First-principles data

Q: What does WC give for HgCuAgI4 in P222 (remark: doubtful)?
A: The electron effective mass is 0.19 m_e.

Task: estimate the AM05 result for Nb3Sr2BaO9 in P-3m1.
Answer: density of states within about 0.4 eV of the Fermi level 0.237 states/eV per atom, shear modulus (Hill average) 95.85 GPa, Young's modulus (Hill average) 245.6 GPa, elastic constant C11 310.4 GPa, elastic constant C12 116.1 GPa and elastic constant C13 137.0 GPa

Task: estimate the PBE result for NiPtSi in P3m1.
Answer: volume 13.8 Å³/atom

Task: estimate the PBE result for a 2D sheet of HfSTe.
Answer: density of states within about 0.2 eV of the Fermi level 0.237 states/eV per atom

Task: estimate the GW (G₀W₀@PBE) result for ordered MoS1.5Se0.5 in P3m1 (uniaxial [1-100] strain of +1%, laterally clamped) (remark: doubtful).
Answer: calculated band gap 1.12 eV
Experimentally, MoS1.5Se0.5 (alloy, P63/mmc) has an optical gap of 1.79 eV (1 layer, photoluminescence).

Q: What does PBE give for C14 Mn2Ti ((0001) plane strained biaxially by +2.4%)?
A: The lattice constant a is 4.850 Å, the lattice constant c is 7.656 Å, the density is 6.717 g/cm³, the mean distance to the nearest neighbour is 2.488 Å, the shortest distance from Mn to its first shell of neighbours is 2.346 Å and the longest distance from Mn to its first shell of neighbours is 2.504 Å.
Experimentally, unstrained Mn2Ti (MgZn2 type (C14), P63/mmc) has a = 4.826, c = 7.924 Å.

Q: What does PET-OMat-S (machine-learned potential) give for AgGaTe2 (silver gallium ditelluride) in R-3m?
A: The volume is 25.3 Å³/atom.
Experimentally, AgGaTe2 (I-42d) has a volume of 29.51 Å³/atom (diffraction).

Q: What does PW91 give for Pd2LaAs2 in P4/mmm?
A: The lowest optical phonon at the zone centre (negative if imaginary) is 56.28 cm⁻¹.